First-principles data

ordered W₀.₅Mo₀.₅N [P3m1] / PET-OMat-S (machine-learned potential) / E_f -0.39 eV/atom
PtTe [Fm-3m] / PBEsol / E_f -0.19 eV/atom
ordered Ga₀.₂₅Al₀.₇₅N [Cm], +1.2% equibiaxial strain in (001) / PBEsol / lattice parameter a 11.59 Å / b-axis lattice constant 3.168 Å / unit cell dimension c 5.398 Å / ρ 3.953 g/cm³ / mean nearest-neighbor separation 1.904 Å / shortest Al–X distance (X in the first shell) 1.895 Å
Li2InPb [Fm-3m], +1% biaxial strain in the (001) plane / PBEsol / atomic volume 20.3 Å³ per atom
cadmium thiogallate [Fd-3m], uniaxially strained by +2.4% along [001], zero transverse strain / mBJ / calculated energy gap 2.66 eV; vs observed: unstrained CdGa2S4 (defect chalcopyrite, I-4): band gap = 3.44 eV (298 K)
CdTi₂SnO₆ [R3], under +5.4% shear between [0001] and [11-20] / SevenNet-0 (machine-learned potential) / strain energy 2.498 meV/atom / shearing stress (τ) 1.131 GPa
rock-salt SnTe [Fm-3m] / r2SCAN (remark: doubtful: the gap is so narrow that the bands may be crossed or inverted) / calculated energy gap 0.11 eV; vs observed: band gap = 0.3 eV (rock-salt, 0 K, direct)
PtNi₃Ge₄ [Pmc2₁], [100] axis strained uniaxially by +4.5% / r2SCAN (remark: doubtful) / strain energy 9.807 meV/atom
TaNbO5 [Pmc21], -0.75% uniaxial strain along [010] / PBE / lattice parameter a 3.596 Å / b-axis lattice constant 5.714 Å / unit cell dimension c 12.10 Å / ρ 4.728 g/cm³ / mean nearest-neighbor separation 1.864 Å / shortest Ta–X distance (X in the first shell) 1.820 Å
Co₄VZrSi₄ [C2/m] / PET-OMat-S (machine-learned potential) / atomic volume 13.0 Å³ per atom
HfSiCSn [P3m1] / vdW-DF-C09 / mean density of states in a window of roughly ±0.4 eV centred on EF 0.518 states/eV per atom
niobium phosphide [P-6m2] / PET-OMat-S (machine-learned potential) (remark: without LO-TO splitting) / highest Γ-point phonon frequency 363 1/cm; vs observed: NbP (non-centrosymmetric body-centred tetragonal (NbAs type), I41md): highest zone-centre phonon = 389.2 cm⁻¹ (single crystal, 300 K, polarized micro-Raman)
YIn2Ga9N12 [P1], +3% biaxial strain in the (010) plane, other dimensions held / PBE / calculated energy gap 0.83 eV
MgIrP2 [R3m] / revPBE (remark: doubtful: it includes the strain energy of another functional's geometry) / E_f -0.13 eV/atom
ordered W₀.₇₅Mo₀.₂₅S₀.₇₅Se₁.₂₅ [P3m1], -1.2% equibiaxial strain in (0001) / PBE+D3(BJ) / lattice parameter a 3.191 Å / unit cell dimension c 25.19 Å / ρ 8.512 g/cm³ / mean nearest-neighbor separation 2.464 Å / shortest S–X distance (X in the first shell) 2.408 Å / d_max from S to its first coordination shell 2.408 Å
InBBi₂ [R3m] / r2SCAN / mean density of states in a window of roughly ±0.2 eV centred on EF 0.492 states/eV per atom / average Fermi velocity 6.673 10⁵ m/s